{"formula": "CoPS3", "sg": "C2/m", "xc": "revPBE", "remark": "it relaxed far from the starting structure", "lattice parameter a [Å]": 5.822, "b lattice parameter [Å]": 10.085, "c [Å]": 9.352, "lattice parameter β [degrees]": 108.09, "measured": "a = 5.844, b = 10.127, c = 6.562 Å (monoclinic C2/m, diffraction, on the paper's own axes)"}
{"formula": "Fe2P-type Ni2P", "xc": "PBE+D3", "lattice parameter a [Å]": 5.813, "c [Å]": 3.319, "measured": "a = 5.859, c = 3.382 Å (diffraction)"}
{"formula": "zinc blende BeSe", "sg": "No. 216", "xc": "MS2", "lattice parameter a [Å]": 5.141, "measured": "a = 5.139 Å (sphalerite, 298 K)"}
{"formula": "Ag7AsS6", "sg": "P213", "xc": "PBE", "lattice parameter a [Å]": 10.627, "measured": "a = 10.475 Å (diffraction)"}
{"formula": "LiN3", "sg": "C2/m", "xc": "rev-vdW-DF2", "lattice parameter a [Å]": 5.538, "b lattice parameter [Å]": 3.290, "c [Å]": 4.868, "lattice parameter β [degrees]": 104.87, "measured": "a = 5.627, b = 3.319, c = 4.979 Å (on the paper's own axes)"}
{"formula": "spinel Na2WO4", "xc": "r2SCAN", "lattice parameter a [Å]": 9.074, "measured": "a = 9.108 Å (spinel)"}
{"formula": "cubic CaTiO3", "sg": "Pm-3m", "xc": "r2SCAN0", "lattice parameter a [Å]": 3.827, "measured": "a = 3.897 Å (cubic perovskite, high-temperature phase, above 1634 K)"}
{"formula": "NaInO2", "sg": "No. 166", "xc": "B3LYP", "lattice parameter a [Å]": 3.271, "c [Å]": 16.491, "measured": "a = 3.235 Å (rhombohedral delafossite, hexagonal setting)"}